[HSE06@PBE] orthorhombic Ca2SeSO6 (Pmn21, No. 31): calculated smallest direct gap = 5.954 eV
[PBE] cubic ordered Hf0.75Ti0.25N (Pm-3m, No. 221), +3% biaxial strain in the (001) plane: calculated band gap = 0.0 eV
[PBE] BaCd2P2 (P-3m1), +0.8% biaxial strain in the (0001) plane: lattice constant a = 4.487 Å, lattice constant c = 7.561 Å, density = 5.343 g/cm³, mean distance to the nearest neighbour = 2.820 Å, shortest distance from Ba to its first shell of neighbours = 3.274 Å, longest distance from Ba to its first shell of neighbours = 3.274 Å; vs measured: unstrained BaCd2P2 (P-3m1): a = 4.402 Å (powder, Guinier X-ray diffraction)
[PET-OMat-S+D3(BJ) (machine-learned potential)] tetragonal ordered MgS0.5Se0.5 (P-4m2, No. 115): volume = 24 Å³ per atom